Q: What does HSE06 give for Rb4O8ICl3 (Imm2) (-1% uniaxial strain along [010])?
A: The computed band-gap energy is 3.10 eV.

Task: estimate the PBEsol+DMFT result for Co₂VSi (Fm-3m, no. 225).
Answer: largest screened d-shell local moment in the paramagnetic phase 0.532 μ_B, instantaneous d-shell moment (maximum over sites) 1.834 μ_B and m*/m_band 1.848

Task: estimate the PBEsol result for W₃CrC₂N₂ (P3m1, no. 156).
Answer: atomic volume 9.6 Å³ per atom

Task: estimate the HSE06+D3(BJ) result for laitakarite (Bi₄Se₃).
Answer: atomic volume 28.7 Å³ per atom
Measurements on it find a volume of 30.08 Å³/atom (diffraction).